Simulation summary

compound	space group	case	method	remark	theoretical band gap [eV]	experiment
MgY2S3 (magnesium yttrium sulfide)	P-3m1	(10-10) surface plane, 9.8 Å slab	hybrid DFT (HSE06)	-	0.0	-
Pd3Cu	-	(0001) film, about 9 Å thick, with Au for the outermost Cu	hybrid DFT (HSE06)	-	0.0	-
CsRbMgFeH6	P3m1	-	hybrid DFT (HSE06)	-	3.6	-
Ru6Pt intermetallic	R-3m	-	DFT (PBEsol)	-	0.0	-
CaRuAsF(100) surface	P4/nmm	8.1 Å slab	vdW-DF3-opt1	-	0.0	-
Sc4Zr5 intermetallic	I4/mmm	(110) surface plane, 20.2 Å slab	DFT (r2SCAN)	-	0.0	-
Ta6Cr5Mn intermetallic	Immm	-	rMS-RPBEl	-	0.0	-
Ba2TaAs3 (barium tantalum arsenide)	-	(100)-oriented slab, thickness: approx. 13 Å, indexing: ordered cell	hybrid DFT (HSE06)	-	0.0	-
YHf5N6 (yttrium hafnium nitride)	C2/m	-	BEEF-vdW	-	0.0	-
Ta2SnO6 (tantalum tin oxide)	C2/m	(110) surface plane, 10.6 Å slab	DFT (PBEsol)	doubtful: the cells may differ in a second way, such as a distortion that only some of them made, so their differences needn't come from the stated change	2.6	-
CaMgAuIn intermetallic	-	(110)-oriented slab, thickness: approx. 12 Å, indexing: ordered cell	DFT (PBEsol)	-	0.0	-
YScGa2O6	P-3	-	hybrid DFT (HSE06)	-	4.7	-
Au2SnBi intermetallic	Pmmn	(001) surface plane, 7.8 Å slab	HISS	-	0.0	-
Cs2TiF4Cl2(010) surface	C2/m	10.3 Å slab	hybrid DFT (HSE06)	-	4.8	-
BeSiSb2	I-42d	(110) surface, 12.3 Å film	TASK	-	0.3	-
MnZn2N3 (manganese zinc nitride)	Cmc2_1	-	DFT (r2SCAN)	not the ground state; doubtful: the gap is so narrow that the bands may be crossed or inverted	0.0	-
TiAl5 intermetallic	C2/m	(010) surface plane, 17.1 Å slab	PBEsol+DMFT	-	0.0	-
ScPtGaAl intermetallic	-	(110)-oriented slab, thickness: approx. 12 Å, indexing: ordered cell	hybrid DFT (HSE06)	-	0.0	-
Na3Ba3PBi2	P-62m	(10-10) surface, 21.7 Å film	HISS	-	0.9	-
CuIn2PSe2	I-4m2	(100) surface, 8.2 Å film	HSE12	-	1.2	-
InGaSSe	Pmn21	(100) surface, 3.9 Å film	HISS	-	2.0	-
InNiO3 (indium nickel oxide)	R3c	-	WC	-	0.0	-
K2NaGaAs2 (potassium sodium gallium arsenide)	-	(010)-oriented slab, ~7 Å thick	HISS	-	1.4	-
Ca2PtAs2 (calcium platinum arsenide)	C2/m	(110) surface plane, 7.9 Å slab	hybrid DFT (HSE06)	-	0.0	-
Ag2AlBO4(100) surface	I-4	9.6 Å slab	HSE12s	-	2.5	-
Ba3SiO	Pnma	(001) surface, 7.4 Å film	hybrid DFT (HSE06)	-	0.4	bulk Ba3SiO (orthorhombic inverse perovskite, Pnma): band gap 0.62 eV (ceramic, 300 K, diffuse reflectance)
Co3NiO8	R-3m	-	hybrid DFT (HSE06)	doubtful	2.3	-
KNaC2	Pnma	(010) surface, 5.4 Å film	hybrid DFT (HSE06)	-	4.1	-
TaNbZn2 intermetallic	P4mm	-	optB88-vdW	-	0.0	-
chalcopyrite CdSiAs2	-	-	DD-RSH-CAM	-	1.3	band gap 1.55 eV (chalcopyrite)
Mo3IrPtAl3	P3	-	hybrid DFT (HSE06)	-	0.0	-
NbWMo4 intermetallic	Cmm2	(100) surface plane, 4.7 Å slab	DFT (r2SCAN)	-	0.0	-